Heusler ScNi2In, Lu atom occupying a Sc lattice site, 1/8 substitution / HISS / density of states within about 0.4 eV of the Fermi level 0.423 states/eV per atom
manganese zinc carbide (Mn2ZnC) in P63/mmc, no. 194 / r2SCAN+rVV10 / density of states within about 0.4 eV of the Fermi level 0.400 states/eV per atom / spin polarisation near the Fermi level -35.05 % / largest spin moment on one atom 2.538 μB
intermetallic Ba6PdAg5 in C2/m, no. 12, neutral Ag vacancy defect (next to 4 Ag, 8 Ba and 2 Pd), 36 atoms/cell / DFT (r2SCAN) / density of states within about 0.4 eV of the Fermi level 0.762 states/eV per atom
hafnium zirconium titanium nitride (HfZrTi3N5) in I4mm, no. 107, neutral Ti vacancy defect (site 1 of 3), 50 atoms/cell / DFT (r2SCAN) / density of states within about 0.4 eV of the Fermi level 0.369 states/eV per atom
intermetallic BaAu4Bi in F-43m, no. 216, Ga atom occupying an Au lattice site, 1/16 substitution / optPBE-vdW / density of states within about 0.4 eV of the Fermi level 0.285 states/eV per atom
NiCuAl3 in P3m1, neutral Ni vacancy, 30-atom cell / SCAN+rVV10 / density of states within about 0.4 eV of the Fermi level 0.210 states/eV per atom
TaSn3Te6Se2 in Pm, no. 6 / rev-vdW-DF2 / density of states within about 0.4 eV of the Fermi level 0.515 states/eV per atom
Co5Al6 in C2/m / vdW-DF3-opt2 / density of states within about 0.4 eV of the Fermi level 0.458 states/eV per atom
intermetallic W4Ni9 in R-3m, no. 166, neutral Ni vacancy defect (6-fold site), 52 atoms/cell / DFT (r2SCAN) / density of states within about 0.4 eV of the Fermi level 1.073 states/eV per atom
intermetallic Co2Pt7 in Fmmm, no. 69, Fe atom occupying a Co lattice site, 1/6 substitution / DFT (PBEsol) / density of states within about 0.4 eV of the Fermi level 1.047 states/eV per atom / spin polarisation near the Fermi level -29.36 % / net spin moment of the cell 19.64 μB / largest spin moment on one atom 3.146 μB
filled skutterudite LaRu4As12 in Im-3, no. 204, Ir atom occupying a Ru lattice site, 1/8 substitution / N12 / density of states within about 0.4 eV of the Fermi level 0.385 states/eV per atom
intermetallic BaMgAg2In2 in P-3m1, no. 164 / r2SCAN+SOC / density of states within about 0.4 eV of the Fermi level 0.453 states/eV per atom
calcium platinum phosphide (CaPt4P2) in P42/mnm, no. 136, neutral Pt vacancy defect, 28 atoms/cell / DFT (LDA) / density of states within about 0.4 eV of the Fermi level 0.455 states/eV per atom
strontium calcium indium nitride (SrCaInN) in Cmcm, no. 63, Mg atom occupying a Ca lattice site, 1/8 substitution / DFT (PBEsol) / density of states within about 0.4 eV of the Fermi level 0.311 states/eV per atom
rocksalt NbC in Fm-3m, no. 225, Br atom occupying a C lattice site, 1/16 substitution / DFT (r2SCAN) / density of states within about 0.4 eV of the Fermi level 0.308 states/eV per atom
1T-PtSe2 in P-3m1, Fe substituting for Pt, 1 in 9 / rSCAN / density of states within about 0.4 eV of the Fermi level 0.220 states/eV per atom / spin polarisation near the Fermi level -24.70 % / net spin moment of the cell 1.066 μB / largest spin moment on one atom 1.286 μB
intermetallic InGa3 in P4mm, no. 99, Sn atom occupying an In lattice site, 1/8 substitution / hybrid DFT (HSE06) (remark: doubtful) / density of states within about 0.4 eV of the Fermi level 0.337 states/eV per atom
intermetallic Zr4CoPd in P4/mcc, no. 124, neutral Pd vacancy defect, 24 atoms/cell / DFT (r2SCAN) / density of states within about 0.4 eV of the Fermi level 1.100 states/eV per atom
intermetallic Y4Ag3Zn in P4/mmm, no. 123, Au atom occupying a Zn lattice site, 1/4 substitution / AM05 / density of states within about 0.4 eV of the Fermi level 0.881 states/eV per atom
tantalum vanadium silicide (Ta5VSi2) in P-4m2, no. 115 / MS1 / density of states within about 0.4 eV of the Fermi level 0.963 states/eV per atom
indium sulfide (In5S7) in C2/m, no. 12 / HISS / density of states within about 0.4 eV of the Fermi level 0.112 states/eV per atom
intermetallic Ru2Co3Al5 in P4/mmm, no. 123, neutral Al on the Co site (8-fold site), 40 atoms/cell / GAM / density of states within about 0.4 eV of the Fermi level 0.511 states/eV per atom / spin polarisation near the Fermi level 0.30 % / net spin moment of the cell 0.783 μB / largest spin moment on one atom 0.479 μB
Rh2AsSb in P21/c, no. 14, Bi atom occupying an As lattice site, doped with 25% bismuth / DFT (r2SCAN) / density of states within about 0.4 eV of the Fermi level 0.436 states/eV per atom
intermetallic Y2PdAu3Zn10 in Cm, no. 8 / DFT (PBEsol) / density of states within about 0.4 eV of the Fermi level 0.367 states/eV per atom / energy of mixing from YAu2Zn5 and YPd2Zn5 in the Immm structure 1.550 meV/atom
strontium copper antimonide (SrCuSb) in P63/mmc, no. 194, Lu atom occupying a Sr lattice site, doped with 25% lutetium / hybrid DFT (HSE06) / density of states within about 0.4 eV of the Fermi level 0.283 states/eV per atom
Zr3Ti3CoSe2 in P-62m / LAK / density of states within about 0.4 eV of the Fermi level 0.713 states/eV per atom
intermetallic La2Pt4GaAl3 in P-4m2, no. 115, neutral Al vacancy defect (5-fold site), 40 atoms/cell / DFT (PBEsol) / density of states within about 0.4 eV of the Fermi level 0.663 states/eV per atom
perovskite LaTiO3 in Pnma, no. 62, F atom occupying an O lattice site (5-fold site), doped with 8.33% fluorine / hybrid DFT (HSE06) (remark: doubtful: the cells may differ in a second way, such as a distortion that only some of them made, so their differences needn't come from the stated change) / density of states within about 0.4 eV of the Fermi level 0.243 states/eV per atom
intermetallic HfMn6Sn6 in P6/mmm, no. 191 / DFT (r2SCAN) / density of states within about 0.4 eV of the Fermi level 0.679 states/eV per atom / spin polarisation near the Fermi level -39.78 % / largest spin moment on one atom 3.670 μB [measured: ordered moment 2.18 μB (powder, for Mn, 2 K, neutron diffraction)]
intermetallic PuIn3 in Pm-3m, no. 221, neutral Pu vacancy defect, 32 atoms/cell / BEEF-vdW / density of states within about 0.4 eV of the Fermi level 1.428 states/eV per atom / spin polarisation near the Fermi level -0.08 % / net spin moment of the cell 4.692 μB / largest spin moment on one atom 5.552 μB
intermetallic Ti2RuAu in P4/mmm, no. 123, Ta atom occupying a Ti lattice site, 1/16 substitution / rev-vdW-DF2 / density of states within about 0.4 eV of the Fermi level 0.860 states/eV per atom
NiAu4Cu3 in Pmmm, neutral Cu-on-Ni antisite, 32-atom cell / DFT (PBEsol) / density of states within about 0.4 eV of the Fermi level 0.425 states/eV per atom